When SrAg2Sn3 intermetallic (#191) is calculated with HSE06, the V/N is 26.4 A^3/atom.
Measurements on Bi2MoO6 (Pca21) find a volume of 13.64 Å³/atom (diffraction). When Bi2MoO6 (bismuth molybdenum oxide) (#121) is calculated with TM, the V/N is 15.7 A^3/atom.
When Ca2Rh3Ni intermetallic (#166) ([1-100] axis strained uniaxially by -1%) is calculated with PBEsol, the V/N is 16.5 A^3/atom.
We ran r²SCAN on Cu2Ge4SbAs5 (#8) and found that its V/N is 23.0 A^3/atom.
In experiments on unstrained Sb2Te3 (R-3m), the volume is 31.24 Å³/atom (diffraction). We ran SCAN+rVV10 on rhombohedral antimony telluride (#166) ([1-100] axis strained uniaxially by +1.6%) and found that its V/N is 32.4 A^3/atom.
When GeSi2 (#156) ([0001] axis strained uniaxially by -2.4%) is calculated with PBEsol, the V/N is 20.5 A^3/atom.
We ran PBEsol on SrIn2H2 (strontium indium hydride) (#164) and found that its V/N is 18.8 A^3/atom.
We ran LDA+U on YMnCo4 intermetallic (#216) and found that its V/N is 12.6 A^3/atom.
When BaAl3Si (barium aluminum silicide) (#107) is calculated with TM, the V/N is 21.6 A^3/atom.
In the lab, unstrained AlN (P63mc) shows a volume of 10.43 Å³/atom (diffraction). When zinc blende aluminum nitride (+3% equibiaxial strain in (001)) is calculated with PBEsol, the V/N is 10.7 A^3/atom.
We ran HSE06 on CdZnIn4O8 (cadmium zinc indium oxide) (#160) (-0.8% equibiaxial strain in (0001)) and found that its V/N is 13.1 A^3/atom.
We ran PBEsol on KRuF6 (P312) and found that its V/N is 19.1 A^3/atom.
We ran r2SCAN+D4 on CsBrF2 (#58) (pressurized to 4 GPa) and found that its V/N is 21.6 A^3/atom.
When AgGa2AsTe2 (#119) is calculated with vdW-DF2, the V/N is 31.9 A^3/atom.
We ran PBEsol on YScIn2N4 (yttrium scandium indium nitride) (#99) ([001] axis strained uniaxially by -2%) and found that its V/N is 12.6 A^3/atom.
When CaMgGa3 intermetallic (#119) is calculated with LDA, the V/N is 19.7 A^3/atom.
When Cs3AgTe (P63/m) is calculated with SevenNet-l3i5 (machine-learned potential), the V/N is 49.7 A^3/atom.
When LaCu2P2 (lanthanum copper phosphide) (#164) is calculated with PBEsol, the V/N is 17.8 A^3/atom.
We ran rev-vdW-DF2 on MgLaRu2Ge2 (magnesium lanthanum ruthenium germanide) (#99) and found that its V/N is 19.9 A^3/atom.
We ran PBEsol on BaIr2O6 (barium iridium oxide) (#162) and found that its V/N is 14.9 A^3/atom.
When TiMo2Pt intermetallic (#216) is calculated with PBEsol, the V/N is 15.2 A^3/atom.
We ran TM on TiNiGe (titanium nickel germanide) (#62) (+1.5% equibiaxial strain in (001)) and found that its V/N is 13.9 A^3/atom.
When SrCdBiF (strontium cadmium bismuth fluoride) (#129) ([110] axis strained uniaxially by -2%) is calculated with r²SCAN, the V/N is 24.5 A^3/atom.
We ran SevenNet-l3i5 (machine-learned potential) on Cd2AlNO2 (#36) and found that its V/N is 14.4 A^3/atom.